Simulation summary

PET-OMAD-S (machine-learned potential) predicts that B2 NiAl in Pm-3m, #221 (pressurized to 7.5 GPa) has a bulk elastic modulus of 190 GPa. Measurements on NiAl (Pm-3m) at ambient pressure find a bulk modulus of 166 GPa.

PET-OMAD-S (machine-learned potential) gives ordered LiZnAs0.5P0.5 in P-4m2, #115 a bulk elastic modulus of 62 GPa.

GGA-PBE predicts that body-centered cubic Li (pressurized to 2 GPa) has a bulk elastic modulus of 20 GPa. Measurements on Li (Im-3m) at ambient pressure find a bulk modulus of 11.8 GPa (298 K, isothermal).

r²SCAN gives Ta3Al5 in P4/mmm, #123 a bulk elastic modulus of 152 GPa.

GGA-PBEsol gives NbRuSi in F-43m, #216 a bulk elastic modulus of 199 GPa.

GGA-PBEsol gives bcc Na a bulk elastic modulus of 8 GPa. In experiments on it, the bulk modulus is 6.967 GPa (bcc, 298 K, annealed).

GGA-PBEsol predicts that TlInS2-II in R-3m, #166 has a bulk elastic modulus of 55 GPa.

PET-OMAD-S (machine-learned potential) predicts that wurtzite InN has a bulk elastic modulus of 130 GPa. Experimentally, it has a bulk modulus of 125 GPa (wurtzite, X-ray diffraction).

GGA-PBEsol gives defect chalcopyrite HgGa2Se4 in I-4, #82 a bulk elastic modulus of 37 GPa. In the lab, it shows a bulk modulus of 39 GPa (powder, high-pressure XRD to 13.2 GPa in methanol-ethanol).

GGA-PBEsol gives RuIr in P4/mmm, #123 a bulk elastic modulus of 370 GPa.

GGA-PBEsol gives MoW3 in Fm-3m a bulk elastic modulus of 315 GPa.

GGA-PBE predicts that TiTaGe2 in R-3m, #166 has a bulk elastic modulus of 129 GPa.

PET-OMat-S (machine-learned potential) gives gahnite (ZnAl2O4) a bulk elastic modulus of 190 GPa. As measured, ZnAl2O4 (Fd-3m) has a bulk modulus of 204 GPa (spinel, powder, 298 K, isothermal, third-order Birch-Murnaghan fit, high-pressure X-ray diffraction).

GGA-PBEsol gives ordered Hf0.25Zr0.5Ti0.25N in I-4m2, #119 a bulk elastic modulus of 276 GPa.

GGA-PBEsol predicts that OsS2 in Pnnm, #58 has a bulk elastic modulus of 192 GPa.

LDA predicts that rock-salt SrS in Fm-3m has a bulk elastic modulus of 58 GPa. As measured, it has a bulk modulus of 58 GPa (powder).

r²SCAN predicts that TaNb3 in P4/mmm has a bulk elastic modulus of 183 GPa.

GFN1-xTB (tight binding) gives InGaAlP3 in P3m1, #156 a bulk elastic modulus of 71 GPa.

GFN1-xTB (tight binding) gives ordered AlP0.5As0.5 in I-42d, #122 a bulk elastic modulus of 69 GPa.

GGA-PBEsol gives α-LiAlO2 in R-3m, #166 a bulk elastic modulus of 149 GPa.

PET-OMAD-S (machine-learned potential) gives antifluorite Mg2Si a bulk elastic modulus of 52 GPa. Measurements on it find a bulk modulus of 55 GPa.

GGA-PBEsol gives antifluorite Li2Te in Fm-3m, #225 (+1.2% [111] uniaxial strain) a bulk elastic modulus of 26 GPa.

GGA-PBE predicts that zinc-blende AlP in F-43m has a bulk elastic modulus of 83 GPa. Experiment gives AlP (F-43m) a bulk modulus of 95 GPa.

GGA-PBEsol gives alpha-AgGaO2 a bulk elastic modulus of 156 GPa. In experiments on AgGaO2 (R-3m), the bulk modulus is 172 GPa (delafossite, powder, high-pressure X-ray diffraction).